Computed values

Ga$_{Ge}$ (site 1 of 8) in orthorhombic FeGe$_{8}$Y$_{4}$ [Pmm2, orthorhombic] (1-in-16 replacement) was studied in DFT-r2SCAN, where its lattice constant a equals 3.965 Å, its lattice constant b equals 4.127 Å, its lattice constant c equals 16.32 Å, its mean distance from the doped site to its 8 nearest neighbours equals 3.003 Å and its change in volume per atom equals -0.074 %.
tetragonal GaPtSi [P4/nmm, tetragonal] was studied in DFT-r2SCAN, where its lattice constant a equals 4.126 Å and its lattice constant c equals 5.862 Å.
Within DFT-r2SCAN, monoclinic Mg$_{2}$Se$_{2}$Te$_{3}$Zn$_{3}$ [Cm, monoclinic] is found to have a lattice constant a of 7.416 Å, a lattice constant b of 4.282 Å and a lattice constant c of 17.69 Å.
Al substituting for Ge (site 1 of 3) in RhGe4 [P3121] (1 in 24) was studied in DFT-r2SCAN, where its lattice constant a equals 6.202 Å, its lattice constant c equals 7.830 Å, its mean distance from the doped site to its 9 nearest neighbours equals 2.714 Å and its change in volume per atom equals -0.245 %.
Vanadium at the hafnium position (next to 1 Hf, 12 Mn and 3 Nb) in trigonal Hf$_{3}$Mn$_{8}$Nb [P3m1, trigonal] (1-in-9 replacement) was studied in DFT-PBEsol, where its lattice constant a equals 4.791 Å, its lattice constant c equals 7.927 Å, its mean distance from the doped site to its 16 nearest neighbours equals 2.802 Å and its change in volume per atom equals -1.469 %.
Ti$_{Bi}$ (site 2 of 2) in monoclinic BaBiO$_{3}$ [C2/m, monoclinic] (1-in-6 replacement) was studied in DFT-r2SCAN, where its lattice constant a equals 10.54 Å, its lattice constant b equals 6.081 Å, its lattice constant c equals 6.108 Å, its mean distance from the doped site to its 6 nearest neighbours equals 2.015 Å and its change in volume per atom equals -3.468 %.
tetragonal Au$_{6}$MgPd [I4/mmm, tetragonal] was studied in DFT-r2SCAN, where its lattice constant a equals 4.038 Å, its lattice constant c equals 16.71 Å, its density equals 15.99 g/cm³, its mean distance to the nearest neighbour equals 2.850 Å and its shortest distance between two atoms equals 2.847 Å.
Within DFT-r2SCAN, tetragonal BaGa$_{2}$MgZn [I$\bar{4}$m2, tetragonal] is found to have a lattice constant a of 4.580 Å, a lattice constant c of 11.29 Å, a density of 5.138 g/cm³, a mean distance to the nearest neighbour of 2.845 Å and a shortest distance between two atoms of 2.621 Å.
triclinic As$_{2}$B$_{5}$Cu$_{10}$In$_{5}$S$_{18}$ [P1, triclinic] (dopants close together) was studied in DFT-r2SCAN, where its lattice constant a equals 9.759 Å, its lattice constant b equals 9.785 Å, its lattice constant c equals 9.813 Å and its shortest distance between the two As atoms equals 3.190 Å.
Within DFT-r2SCAN, Pb substituting for In (6-fold site) in CsIn3 [F222] (1 in 18) is found to have a lattice constant a of 10.20 Å, a lattice constant b of 10.17 Å, a lattice constant c of 16.90 Å, a mean distance from the doped site to its 6 nearest neighbours of 3.177 Å and a change in volume per atom of 2.071 %.
Within DFT-HSE06, Fr2TeCl6 [Fm-3m] is found to have a lattice constant a of 10.88 Å, a density of 4.061 g/cm³, a mean distance to the nearest neighbour of 2.831 Å and a mean distance from Fr to its 12 nearest neighbours of 3.849 Å.
N$_{O}$ (site 6 of 7) in monoclinic MoO$_{7}$SeZn$_{2}$ [P2$_{1}$, monoclinic] (1-in-28 replacement) was studied in DFT-HSE06, where its lattice constant a equals 5.157 Å, its lattice constant b equals 8.493 Å, its lattice constant c equals 7.355 Å, its mean distance from the doped site to its nearest neighbour equals 1.867 Å and its change in volume per atom equals 0.381 %.
Within rev-vdW-DF2, As substituting for Te in In2TeSe [P-6m2] (12.5% As) is found to have a lattice constant a of 4.231 Å, a lattice constant c of 16.70 Å, a mean distance from the doped site to its 3 nearest neighbours of 2.624 Å and a change in volume per atom of -1.409 %.
Within DFT-r2SCAN, In$_{Mg}$ in tetragonal Ca$_{2}$Ge$_{3}$MgZn$_{4}$ [P$\bar{4}$m2, tetragonal] (1-in-4 replacement) is found to have a lattice constant a of 4.189 Å, a lattice constant c of 11.06 Å, a mean distance from the doped site to its 8 nearest neighbours of 2.854 Å and a change in volume per atom of 0.799 %.
Experimentally, Ba3CaO9Ru2 (P63/mmc) has a = 5.9, c = 14.57 Å (diffraction). Within DFT-HSE06, hexagonal Ba$_{3}$CaO$_{9}$Ru$_{2}$ [P6$_{3}$/mmc, hexagonal] (remark: not the ground state) is found to have a lattice constant a of 5.901 Å and a lattice constant c of 14.27 Å.
Within DFT-r2SCAN, W substituting for V in tetragonal zircon BiVO4 [I41/amd] (12.5% W) is found to have a lattice constant a of 7.331 Å, a lattice constant c of 6.503 Å, a mean distance from the doped site to its 4 nearest neighbours of 1.773 Å and a change in volume per atom of 1.729 %.
Within DFT-r2SCAN, Hf4Ti3C3N4 [R3m] is found to have a lattice constant a of 3.162 Å and a lattice constant c of 53.80 Å.
Within DFT-r2SCAN, ScFe5Ga7 [Cm] is found to have a lattice constant a of 9.935 Å, a lattice constant b of 8.568 Å and a lattice constant c of 5.024 Å.
orthorhombic Al$_{2}$Ga$_{2}$In$_{2}$N$_{3}$P$_{3}$ [Pmm2, orthorhombic] was studied in DFT-r2SCAN, where its lattice constant a equals 3.685 Å, its lattice constant b equals 3.545 Å, its lattice constant c equals 15.33 Å, its density equals 4.626 g/cm³, its mean distance to the nearest neighbour equals 2.122 Å and its mean distance from N to its 4 nearest neighbours equals 2.092 Å.
Within DFT-PBEsol, W$_{Pt}$ in L12 Fe$_{3}$Pt (1-in-8 replacement) is found to have a lattice constant a of 3.660 Å, a mean distance from the doped site to its 12 nearest neighbours of 2.571 Å and a change in volume per atom of -1.111 %.
monoclinic Co$_{4}$IrNi [C2, monoclinic] was studied in DFT-PBEsol, where its lattice constant a equals 4.329 Å, its lattice constant b equals 7.494 Å, its lattice constant c equals 4.341 Å, its density equals 12.15 g/cm³, its mean distance to the nearest neighbour equals 2.477 Å and its mean distance from Ni to its 12 nearest neighbours equals 2.502 Å.
Within DFT-r2SCAN, Sc substituting for Pb in NaAuPbTe2 [P-1] (1 in 6) is found to have a lattice constant a of 4.858 Å, a lattice constant b of 7.985 Å, a lattice constant c of 8.202 Å, a mean distance from the doped site to its 6 nearest neighbours of 3.011 Å and a change in volume per atom of -3.526 %.
Within DFT-r2SCAN, CdHgTe2 [Pm] is found to have a lattice constant a of 8.038 Å, a lattice constant b of 4.645 Å and a lattice constant c of 11.37 Å.
orthorhombic AsCoMg [Pnma, orthorhombic] was studied in DFT-r2SCAN, where its lattice constant a equals 6.420 Å, its lattice constant b equals 3.929 Å, its lattice constant c equals 6.868 Å, its density equals 6.064 g/cm³, its mean distance to the nearest neighbour equals 2.472 Å and its shortest distance between two atoms equals 2.346 Å.
Within DFT-PBEsol, Cu substituting for Co in Ru5Co [P-3m1] (25% Cu) is found to have a lattice constant a of 2.674 Å, a lattice constant c of 25.10 Å, a mean distance from the doped site to its 12 nearest neighbours of 2.655 Å and a change in volume per atom of 0.511 %.
triclinic Ge$_{2}$SSn$_{2}$Te$_{3}$ [P$\bar{1}$, triclinic] was studied in DFT-HSE06, where its lattice constant a equals 4.236 Å, its lattice constant b equals 7.408 Å, its lattice constant c equals 7.442 Å, its density equals 5.999 g/cm³, its mean distance to the nearest neighbour equals 2.863 Å and its mean distance from S to its 6 nearest neighbours equals 2.932 Å.
Within DFT-r2SCAN, tetragonal Al$_{7}$AuSr$_{2}$ [P4mm, tetragonal] is found to have a lattice constant a of 4.354 Å and a lattice constant c of 11.44 Å.
Within DFT-r2SCAN, orthorhombic Ba$_{2}$Cu$_{4}$Ge$_{3}$Sn [C222, orthorhombic] is found to have a lattice constant a of 6.250 Å, a lattice constant b of 6.266 Å and a lattice constant c of 10.60 Å.
Within DFT-r2SCAN, tetragonal HfNbPd [P4/nmm, tetragonal] is found to have a lattice constant a of 3.413 Å, a lattice constant c of 9.319 Å, a density of 11.56 g/cm³, a mean distance to the nearest neighbour of 2.759 Å and a shortest distance between two atoms of 2.756 Å.
Within DFT-r2SCAN, Au$_{Pt}$ in tetragonal Al$_{3}$CoNiPt [P4/mmm, tetragonal] (1-in-8 replacement) is found to have a lattice constant a of 2.832 Å.
Within DFT-r2SCAN, Zn$_{Ti}$ (12-fold site) in tetragonal Te$_{4}$Ti$_{5}$ [I4/m, tetragonal] (1-in-15 replacement) is found to have a lattice constant a of 10.14 Å, a lattice constant c of 3.809 Å, a mean distance from the doped site to its 12 nearest neighbours of 2.908 Å and a change in volume per atom of 0.208 %.
Within DFT-r2SCAN, orthorhombic AuGa$_{4}$Y$_{2}$Zn$_{3}$ [C222, orthorhombic] is found to have a lattice constant a of 5.871 Å, a lattice constant b of 5.873 Å and a lattice constant c of 10.62 Å.